Simulation summary

| crystal | space group | system | measured | method | remark | result |
|---|---|---|---|---|---|---|
| La7Ir3 | #186 | neutral La vacancy (VLa) (site 1 of 3), 40 atoms per supercell | - | PBEsol | - | density of states within about 0.4 eV of the Fermi level 1.048 states/eV per atom |
| NbVC | #156 | substitutional P impurity at the C site (P_C) (next to 6 V), on 1 of 12 sublattice sites | - | HSE06 | - | density of states within about 0.4 eV of the Fermi level 0.356 states/eV per atom |
| Mg2NiAg | #225 | substitutional Au impurity at the Ag site (AuAg), on 1 of 8 sublattice sites | - | PBEsol | - | density of states within about 0.4 eV of the Fermi level 0.421 states/eV per atom |
| Au4In3Sb | #25 | substitutional Hg impurity at the Au site (HgAu) (next to 2 Au, 3 In and 4 Sb), on 1 of 16 sublattice sites | - | SCAN+rVV10 | - | density of states within about 0.4 eV of the Fermi level 0.320 states/eV per atom |
| Ca5AuZn4 | P4/mmm | Sr substituting for Ca (site 2 of 3), 20% Sr | - | PBEsol | - | density of states within about 0.4 eV of the Fermi level 0.674 states/eV per atom |
| Hf3Co2Au3 | #189 | - | - | PBEsol | - | density of states within about 0.4 eV of the Fermi level 0.650 states/eV per atom |
| MoAl2 | Cmcm | neutral O interstitial, 36-atom cell | - | r2SCAN | - | density of states within about 0.4 eV of the Fermi level 0.304 states/eV per atom |
| Ag5Cu3 | #12 | substitutional Li impurity at the Cu site (LiCu) (12-fold site), on 1 of 9 sublattice sites | - | HSE06 | - | density of states within about 0.4 eV of the Fermi level 0.220 states/eV per atom |
| rocksalt CrN | #225 | - | ordered moment 2.4 μB (for Cr, in the orthorhombic phase below the Néel point, by neutron diffraction) | PBEsol | not the ground state | density of states within about 0.4 eV of the Fermi level 1.009 states/eV per atom; spin polarisation near the Fermi level 48.98 %; largest spin moment on one atom 1.781 μB |
| Sr3Nb2O7 | #139 | substitutional Ta impurity at the Nb site (TaNb), on 1 of 4 sublattice sites | - | optB86b-vdW | - | density of states within about 0.4 eV of the Fermi level 0.235 states/eV per atom |
| Fe3Ni8 | C2/m | - | - | r2SCAN | - | density of states within about 0.4 eV of the Fermi level 0.736 states/eV per atom; spin polarisation near the Fermi level -61.72 %; largest spin moment on one atom 3.133 μB |
| HfZr3Al2C2 | P3m1 | N substituting for C (next to 6 Zr), 1 in 8 | - | HSE06 | - | density of states within about 0.4 eV of the Fermi level 0.261 states/eV per atom |
| La2Ir4GaAs3 | #115 | neutral Ir on the La site (IrLa), 30 atoms per supercell | - | r2SCAN | - | density of states within about 0.4 eV of the Fermi level 0.488 states/eV per atom |
| ordered Ba0.5Ca0.5N2 | #5 | substitutional C impurity at the N site (CN) (site 2 of 2), on 1 of 16 sublattice sites | - | vdW-DF-C09 | - | density of states within about 0.4 eV of the Fermi level 0.441 states/eV per atom |
| Cu3AlTe4 | #215 | substitutional Co impurity at the Al site (CoAl), on 1 of 4 sublattice sites | - | HSE06 | - | density of states within about 0.4 eV of the Fermi level 0.402 states/eV per atom |
| La6CoZn2 | P-62m | neutral Co interstitial, 27-atom cell | - | r2SCAN+rVV10 | - | density of states within about 0.4 eV of the Fermi level 1.039 states/eV per atom |